{"compound": "rhombohedral Pb3STe4Zn2", "space_group": "R3m, rhombohedral", "system": "at p = 6 GPa", "method": "r2SCAN", "calculated Eg [eV]": 0.00}
{"compound": "monoclinic C8H8BrNO2", "space_group": "P2_1, monoclinic", "method": "HSE06+D3(BJ)", "calculated Eg [eV]": 3.36}
{"compound": "orthorhombic O4WY", "space_group": "Cmmm, orthorhombic", "system": "+3% biaxial strain parallel to (010)", "method": "rSCAN", "calculated Eg [eV]": 0.00}
{"compound": "A15 AlMo3", "space_group": "Pm-3n, cubic", "system": "uniaxially strained by +2% along [111]", "method": "HSE06", "calculated Eg [eV]": 0.00, "experiment": "unstrained AlMo3 (Pm-3n): band gap = 0 eV (a metal, no gap)"}
{"compound": "Ca3Ag2Sn2As4", "space_group": "P-3m1", "system": "on the lattice of Ca3Ag2Sn2P4", "method": "LDA", "calculated Eg [eV]": 0.00}
{"compound": "trigonal Al2CuPt3", "space_group": "P3m1, trigonal", "method": "mBEEF", "calculated Eg [eV]": 0.00}
{"compound": "rhombohedral MgRu4Ti3", "space_group": "R-3m, rhombohedral", "method": "r2SCAN", "calculated Eg [eV]": 0.00}
{"compound": "TiCu2Al", "space_group": "P4/mmm", "system": "P4/mmm order with 67% unlike pairs", "method": "r2SCAN", "calculated Eg [eV]": 0.00}
{"compound": "rhombohedral GeH12SiSr2", "space_group": "R-3m, rhombohedral", "method": "r2SCAN", "calculated Eg [eV]": 1.61}
{"compound": "β-molybdenum monoboride", "system": "-0.5% biaxial strain parallel to (100)", "method": "LDA", "calculated Eg [eV]": 0.00, "experiment": "unstrained MoB (β, Cmcm): band gap = 0 eV (metallic, no gap)"}
{"compound": "monoclinic Ag7Co3", "space_group": "C2/m, monoclinic", "method": "HSE06", "calculated Eg [eV]": 0.00}
{"compound": "Sr2Sn", "space_group": "Pnma", "method": "r2SCAN", "calculated Eg [eV]": 0.51}
{"compound": "trigonal Ag3IrPt4", "space_group": "P3m1, trigonal", "system": "(0001) biaxial strain, ε∥ = +1.5%, ε⊥ = 0", "method": "r2SCAN", "calculated Eg [eV]": 0.00}
{"compound": "tetragonal Au5Zn3", "space_group": "P4/mmm, tetragonal", "system": "(001) biaxial strain, ε∥ = +1.5%, ε⊥ = 0", "method": "r²SCAN+D4", "calculated Eg [eV]": 0.00}
{"compound": "monoclinic scandium oxide", "system": "at p = 6 GPa", "method": "HSE06", "calculated Eg [eV]": 5.31, "experiment": "Sc2O3 (Ia-3) at ambient pressure: optical gap = 5.65 eV (polycrystal, Tauc analysis of the UV absorption edge)"}
{"compound": "monoclinic GaIn3PSb3", "space_group": "Pm, monoclinic", "method": "HSE06", "calculated Eg [eV]": 0.30}
{"compound": "SrCa5Pt3Li3", "space_group": "Cm", "system": "at 0.5 GPa", "method": "TM", "calculated Eg [eV]": 0.00}
{"compound": "trigonal Hf2NbS3Te3", "space_group": "P3m1, trigonal", "method": "LAK", "calculated Eg [eV]": 0.00}
{"compound": "cubic carbon diselenide", "space_group": "Pa-3, cubic", "method": "GW (G0W0 from PBE)", "calculated Eg [eV]": 4.28}
{"compound": "monoclinic Br4GeLa4Si", "space_group": "P2/m, monoclinic", "system": "+1.2% shear, axes [100] and [010]", "method": "HSE06+D3", "calculated Eg [eV]": 0.69}
{"compound": "HfVO4", "space_group": "C2/m", "system": "+0.8% biaxial strain in the (001) plane", "method": "HSE06", "calculated Eg [eV]": 3.10}
{"compound": "monoclinic Co2Fe5Ni5", "space_group": "C2/m, monoclinic", "system": "+2.25% shear, axes [010] and [001]", "method": "HSE06", "calculated Eg [eV]": 0.00}
{"compound": "cubic NaO12Pb4Ta3", "space_group": "Im-3m, cubic", "method": "HSE06", "calculated Eg [eV]": 3.37}
{"compound": "Al3NO7", "space_group": "R3m", "method": "DD-r²SCANH", "calculated Eg [eV]": 5.98}